| crystal | symmetry | case | method | remark | result | observed |
|---|---|---|---|---|---|---|
| triclinic Au₄C₆Se₃S₃ | P1, no. 1 | - | SOGGA | doubtful: it includes the strain energy of another functional's geometry | enthalpy of mixing ΔH_mix from the P-1 end members Au₂C₃S₃ and Au₂C₃Se₃ 2.022 meV/atom | - |
| MgAg₂Cu | - | (100)-cut slab, about 10 Å thick ({110} on the underlying tetragonal axes), with Au for the outermost Ag | HSE12s+SOC | - | calculated energy gap 0.0 eV | - |
| tetragonal Ba₂RhH₅ | I4mm, no. 107 | - | DFT (r2SCAN) | - | average volume per atom 16 Å³ per atom | - |
| Hf3In4 | P4/mbm | (100) surface, 15.2 Å film | DFT (PBEsol) | - | density of electronic states g(E) within roughly 0.2 eV on either side of the Fermi level 1.032 states/eV per atom | - |
| orthorhombic Ti₂PtAl₃ | Cmmm, no. 65 | - | EAM (force field) | doubtful: it relaxed to a cell whose proportions differ from the given one's by over 8% | min. optical phonon freq. at Γ (imag. as negative) 81.85 cm⁻¹ | - |
| rhombohedral CePtAl₄Ge₂ | R-3m, no. 166 | Va(Al)[0] defect (4-fold site), 32-atom cell, from the pure elements | SevenNet-l3i5 (machine-learned potential) | - | E_form 1.5 eV | - |
| monoclinic SnSi₂ | P2/m, no. 10 | As(Si) defect (site 2 of 4), 1 in 16 | DFT (PBEsol) | - | substitution energy E_sub 0.1 eV | - |
| (001) monoclinic VGe₂O₆ surface | C2/c, no. 15 | 10.4 Å film | DFT (r2SCAN) | - | E_vac − EF 7.1 eV | - |
| orthorhombic Ag₃Cu₅ | Cmmm, no. 65 | - | GAM | - | average volume per atom 15 Å³ per atom | - |
| (001) tetragonal dizirconium silicide surface | I4/mmm, no. 139 | 7.6 Å film | r2SCAN+SOC | - | surface formation energy 1.8 J/m² | - |
| SrCoNiP2 | I-4m2 | (100) surface, 3.8 Å film | PBEsol+DMFT | - | highest long-lived on-site d-electron moment in the paramagnetic (PM) phase 0.369 Bohr magnetons; largest instantaneous d-shell magnetic moment 1.392 Bohr magnetons; effective mass enhancement 1.414 | - |
| hexagonal Y₆PtIn₂ | P-62m, no. 189 | Pb(In) defect, 1 in 6 | PET-OMAD-S (machine-learned potential) | - | substitution energy E_sub -0.4 eV | - |
| MgSc₃Zn | - | (010)-cut slab, about 10 Å thick ({001} on the underlying tetragonal axes), with Lu for the outermost Sc | r2SCAN-L | - | calculated energy gap 0.0 eV | - |
| velikite (Cu₂HgSnS₄) | - | Se(Sn) defect, 1 in 5 | DFT (r2SCAN) | - | calculated largest spacing between adjacent energy levels near the Fermi level 0.355 eV; calculated E_LUMO − E_HOMO 0.355 eV | undoped Cu2HgSnS4 (I-42m): band gap = 0.9 eV (powder, diffuse reflectance) |
| monoclinic MgZnSSe | Cm, no. 8 | Li(Zn) defect (site 1 of 3), 1 in 9 | MS0 | - | calculated largest spacing between adjacent energy levels near the Fermi level 2.757 eV; calculated E_LUMO − E_HOMO 0.000 eV | - |
| orthorhombic CaTi₂O₄ | Cmcm, no. 63 | Sb(Ti) defect, 1 in 12 | vdW-DF-cx | - | density of electronic states g(E) within roughly 0.4 eV on either side of the Fermi level 0.393 states/eV per atom | - |